Calculated properties

rev-vdW-DF2 gives CuN2 [R-3m, No. 166] (on the lattice of CuO2) a near-Fermi-level density of states (DOS, window half-width ≈ 0.2 eV) of 0.511 states/eV per atom and a ⟨v_F⟩ of 3.628 10⁵ m/s.

rev-vdW-DF2 predicts that Mo4ReS6Te4 [R3m, No. 160] has a volume of 20.5 Å³ per atom.

PBEsol+SOC gives LuB12 [Fm-3m, No. 225] a volume of 7.8 Å³ per atom.

r2SCAN predicts that CoPdNi4 [C2/m, No. 12] has a near-Fermi-level density of states (DOS, window half-width ≈ 0.2 eV) of 0.988 states/eV per atom, a spin polarization P close to the Fermi level of -71.79 % and a largest local spin magnetic moment μ_spin of 2.043 μB.

MACE-MPA-0 (machine-learned potential) predicts that AlPbSb [P-3m1, No. 164] (remark: doubtful: it relaxed to a cell whose proportions differ from the given one's by over 8%) has a lowest optical phonon frequency at Γ (imaginary shown as negative) of 22.30 cm^-1.

As measured, unstrained Cu2GeS3 (Cc) has a band gap of 1.59 eV (exciton photoluminescence). HSE06 predicts that monoclinic Cu2GeS3 (+3.38% shear strain between [001] and [010]) has a calculated band-gap energy of 1.42 eV.

r2SCAN predicts that SnPb4S5 [R-3m, No. 166] has a ρ of 7.009 g/cm^3, an average nearest-neighbor distance of 2.965 Å, a cell parameter a of 4.203 Å, a length of lattice vector c of 51.48 Å and a ⟨d⟩ from the Sn site to its 6 NNs of 2.924 Å.

SOGGA gives Sn4SiGe3 [Pmm2, No. 25] a near-Fermi-level density of states (DOS, window half-width ≈ 0.2 eV) of 0.129 states/eV per atom.

r2SCAN gives CaIn2SiO6 [Cc, No. 9] a calculated band-gap energy of 2.73 eV.

PBEsol predicts that Pb2TiSnO6 [Fm-3m, No. 225] has a volume of 12.8 Å³ per atom.

PBEsol predicts that Ge2SnSeTe2 [Immm, No. 71] (remark: without LO-TO splitting) has an ω_max(Γ) of 140 cm^-1.

Experiment gives NpP (Fm-3m) an ordered moment of 1.8 μB (NaCl type, for Np, smaller of two moments in 3+3- structure). PBEsol+SOC gives NaCl-type NpP a near-Fermi-level density of states (DOS, window half-width ≈ 0.2 eV) of 2.656 states/eV per atom, a largest local spin magnetic moment μ_spin of 2.848 μB and a magnitude of the largest atomic orbital magnetic moment of 3.378 μB.

HSE06 predicts that Mg5Se4Te [R3m, No. 160] has a calculated minimum vertical band gap of 2.388 eV.

PET-OMat-S (machine-learned potential) predicts that VCo2PdN [P4/mmm, No. 123] has a ΔH_f of -0.27 eV per atom.

PBEsol+DMFT gives VMoPt14 [Imm2, No. 44] a long-time d-shell moment in the paramagnet (maximum over sites) of 0.700 μB, a highest instantaneous on-site magnetic moment of the d electrons of 2.006 μB and a ratio of the quasiparticle effective mass to the band mass of 1.094.

In experiments on ScOF (P21/c), the volume is 11.46 Å³/atom (diffraction). SevenNet-0+D3(BJ) (machine-learned potential) predicts that ScOF [Pmmn, No. 59] has a volume of 12.0 Å³ per atom.

PBEsol gives Be2Hg3S4Se [Imm2, No. 44] a ΔH_f of -0.44 eV per atom.

LDA gives LiYbCu2P2 [P-3m1, No. 164] (remark: doubtful: differences from other cells or methods may come from unequal k-meshes, smearings or other settings) a near-Fermi-level density of states (DOS, window half-width ≈ 0.2 eV) of 0.080 states/eV per atom.

SCAN+rVV10 predicts that MgB4 [Pnma] (+1.2% biaxial strain in the (100) plane) has a conduction-band effective mass of 0.45 m_e.

PET-OMat-S (machine-learned potential) predicts that Hf2ZrCo9 [R-3m, No. 166] (remark: without LO-TO splitting) has an ω_max(Γ) of 330 cm^-1.

optPBE-vdW gives Mn4C3O [Cmmm, No. 65] a total magnetic moment per atom of 1.29 μB per atom.

r2SCAN predicts that TaNbMn2Ni4 [P4/mmm] (+0.5% uniaxial strain along [001]) has a volume of 12.7 Å³ per atom.

LDA gives Be5Fe [F-43m] (no spin) a near-Fermi-level density of states (DOS, window half-width ≈ 0.4 eV) of 0.679 states/eV per atom.

r2SCAN+rVV10 predicts that MoSn2S2Se4 [P3m1, No. 156] (at 3 GPa) has a cell parameter a of 3.600 Å, a length of lattice vector c of 17.39 Å, a ρ of 6.069 g/cm^3 and an average nearest-neighbor distance of 2.582 Å.

In experiments on ZnSe (cubic, F-43m) at ambient pressure, the band gap is 2.8 eV. r2SCAN predicts that ZnSe [Fm-3m] (at 4 GPa) has a calculated band-gap energy of 0.00 eV.

r2SCAN+rVV10 gives Ba3FeTa2O9 [P-3m1, No. 164] (-1.5% biaxial strain in the (0001) plane) a largest local spin magnetic moment μ_spin of 3.678 μB, a strain energy of 6.297 meV per atom and an average of the two in-plane principal stresses (tension taken as positive) of -5.124 GPa.

r2SCAN gives Hf5MoIr4 [P4/mmm, No. 123] a near-Fermi-level density of states (DOS, window half-width ≈ 0.2 eV) of 0.569 states/eV per atom.

SevenNet-l3i5 (machine-learned potential) predicts that Fe4CoMn4 [I4/mmm, No. 139] has a VRH shear modulus G of 110.7 GPa, an E_Hill of 289.4 GPa, a C11 of 469.3 GPa, a C12 of 53.61 GPa, a C13 of 219.4 GPa and a C33 of 337.0 GPa.

PBEsol predicts that Pb3CdBi [P21/m, No. 11] has a ⟨d⟩ from the Pb site to its 12 NNs of 3.471 Å.

MS1 gives Mo2N [I41/amd] a near-Fermi-level density of states (DOS, window half-width ≈ 0.2 eV) of 0.659 states/eV per atom.

PBEsol predicts that In2Ga2BAs5 [Imm2] (Imm2 order with 60% unlike pairs) (remark: doubtful: it relaxed to a cell whose proportions differ from the given one's by over 8%) has a volume of 22.8 Å³ per atom.

LDA gives CdSr2RhO5 [Immm] a calculated band-gap energy of 0.00 eV.